DFT results

γ-Ge3N4 (space group Fd-3m), -2% uniaxial strain along [001] | DFT (PBEsol) | atomic volume: 10 Å³/atom
tetragonal Au2Cu2InSn (space group I4mm, #107) | r2SCAN meta-GGA | atomic volume: 18 Å³/atom
orthorhombic HfN2Zr2 (space group Immm, #71) | HSE06 hybrid DFT | atomic volume: 14 Å³/atom
Sc2MnRu2Sn (space group P-3m1) | DFT (PBEsol) | atomic volume: 16 Å³/atom
hexagonal GeNNa (space group P6_3mc, #186) | DFT (PBEsol) | atomic volume: 14 Å³/atom
rhombohedral HfNi3TiW (space group R3m, #160) | PET-OMat-S (machine-learned potential) | atomic volume: 14 Å³/atom
trigonal In2La3Si (space group P-3m1, #164) | optPBE-vdW | atomic volume: 29 Å³/atom
monoclinic ordered Mg0.5Cd0.25Zn0.25Se (space group Cm, #8), (001) in-plane biaxial strain of +0.8% | DFT (PBEsol) | atomic volume: 26 Å³/atom
tetragonal PtTiZr2 (space group P4/mmm, #123) | PET-OMAD-S (machine-learned potential) | atomic volume: 19 Å³/atom
ZnTe (space group Pmmn) | DFT (PBEsol) | atomic volume: 30 Å³/atom; vs experiment: ZnTe (F-43m): volume 28.22 Å³/atom (diffraction)
LaPdZnGa2 (space group F222) | HISS+SOC | atomic volume: 20 Å³/atom
orthorhombic Al5NbTi2 (space group Pmm2, #25) | r²SCAN+rVV10 | atomic volume: 16 Å³/atom
cubic AuCuHfZn (space group F-43m, #216) | PET-OMat-S (machine-learned potential) | atomic volume: 16 Å³/atom
monoclinic KRbSnZn (space group P2_1/m, #11), (001) in-plane biaxial strain of +2.4% | HSE06 hybrid DFT | atomic volume: 39 Å³/atom
monoclinic LiSc2 (space group P2_1/m, #11) | DFT (PBEsol) | atomic volume: 22 Å³/atom
cubic RhW2 (space group Fd-3m, #227) | SevenNet-l3i5 (machine-learned potential) | atomic volume: 16 Å³/atom
rhombohedral BrNa2O6Sc (space group R-3, #148) | HSE06 hybrid DFT | atomic volume: 11 Å³/atom
orthorhombic Al2InN3 (space group Cmc2_1, #36) | r2SCAN meta-GGA | atomic volume: 12 Å³/atom
triclinic C2PbSi8Sn (space group P1, #1) | DFT (PBEsol) | atomic volume: 18 Å³/atom
monoclinic Ag6AsPS8 (space group Pm, #6) | DFT (PBEsol) | atomic volume: 21 Å³/atom
hexagonal As2BaTi (space group P6_3/mmc, #194), (0001) in-plane biaxial strain of +3.6% | r2SCAN meta-GGA | atomic volume: 26 Å³/atom
orthorhombic O2Y (space group Immm, #71) | PET-MAD-S 1.6 (machine-learned potential) | atomic volume: 14 Å³/atom; vs experiment: O2Y (P21/c): volume 17.16 Å³/atom (diffraction)
orthorhombic Mo3TaTi2 (space group Cmmm, #65) | vdW-DF-C09 | atomic volume: 16 Å³/atom
beta-GeO8P2Sr, uniaxial strain ε = -1% along [010] | MACE-MPA-0+D3(BJ) (machine-learned potential) | atomic volume: 12 Å³/atom; vs experiment: unstrained GeO8P2Sr (C2/c): volume 12.17 Å³/atom (293 K, diffraction)